Computed values

| Compound | Space group | System | Theory | Remark | Result | expt. |
|---|---|---|---|---|---|---|
| Pt2Fe5Cu | Cmmm | - | WC | doubtful: it includes the strain energy of another functional's geometry | ΔH_f -0.07 eV/atom | - |
| SiSn | Fm-3m | +1.5% biaxial strain in the (001) plane, other dimensions held | MACE-MPA-0 (machine-learned potential) | - | lowest Γ-point phonon frequency excluding acoustic modes (imaginary reported as negative) 147.5 cm^-1 | - |
| zinc-blende ScN | F-43m | - | DFT-PBE | - | atomic volume 14.6 Å3/atom | ScN (Fm-3m): volume 11.46 Å³/atom (diffraction) |
| HfMnCu2S4 | I-42m | - | DFT-PBEsol | not the ground state | ΔH_f -0.74 eV/atom | - |
| ordered Si0.5Ge2.5N4 | Pm | +2.4% biaxial strain parallel to (001) | DFT-PBEsol | - | calculated lowest direct band-gap energy E_dir 2.100 eV | - |
| PbZrBa2O6 | P4/mmm | - | MACE-MPA-0 (machine-learned potential) | - | lowest Γ-point phonon frequency excluding acoustic modes (imaginary reported as negative) -60.52 cm^-1 | - |
| alpha-tungsten trioxide | P4/nmm | - | HSE06@PBE | - | calculated lowest direct band-gap energy E_dir 2.191 eV | WO3 (P21/c): smallest direct gap 3.5 eV (direct optical gap, photoelectrochemical) |
| B1 zinc oxide | - | -1.6% biaxial strain parallel to (001) | WC | - | m_e* 0.19 m0 | unstrained ZnO (phase not stated): electron mass 0.27 m_e (4 K) |